Band gap: calculated and measured

Na2ZnSn2S6 (Fdd2). Experiment gives 2.71 eV (orthorhombic). Calculations give 2.19 eV with DFT-r2SCAN, 1.68 eV with DFT-PBE and 2.87 eV with DFT-HSE06.

Mn3B4 (Immm). Experiment gives 0 eV (metallic, no gap). Calculations give 0.00 eV with DFT-PBE, 0.00 eV with DFT-HSE06 and 0.00 eV with DFT-r2SCAN.

ferroelectric PbBi2Nb2O9. In the lab it is 2.88 eV. Calculations give 2.72 eV with DFT-r2SCAN, 3.45 eV with DFT-HSE06 and 3.74 eV with DD-r2SCANH with spin-orbit coupling.

wurtzite BeO (P63mc). In the lab it is 10.59 eV (ground-state structure, not zinc-blende; at Γ). Calculations give 10.64 eV with GW (G₀W₀@LDA), 8.52 eV with DFT-r2SCAN and 9.61 eV with mBJ.

BaAg2SiS4 (I-42m). In the lab it is 2.2 eV (powder, diffuse reflectance) and 2.32 eV (powder, diffuse reflectance). Calculations give 2.17 eV with G0W0 with spin-orbit coupling, 1.42 eV with DFT-r2SCAN and 0.82 eV with optB88-vdW.

orthorhombic SiP (Cmc21). In the lab it is 1.71 eV. Calculations give 2.09 eV with GW (G₀W₀@r2SCAN), 1.73 eV with DFT-PBE and 1.10 eV with DFT-PBEsol.

LaYS3 (P21/m). Experiment gives 2.0 eV (at an unstated temperature). Calculations give 1.54 eV with DFT-HSE06 and 1.11 eV with DFT-r2SCAN.

NiSbS (P213). Measurements give 0 eV (metallic, no gap). Calculations give 0.00 eV with DFT-PBE, 0.00 eV with DFT (LDA) and 0.00 eV with DFT-PBEsol.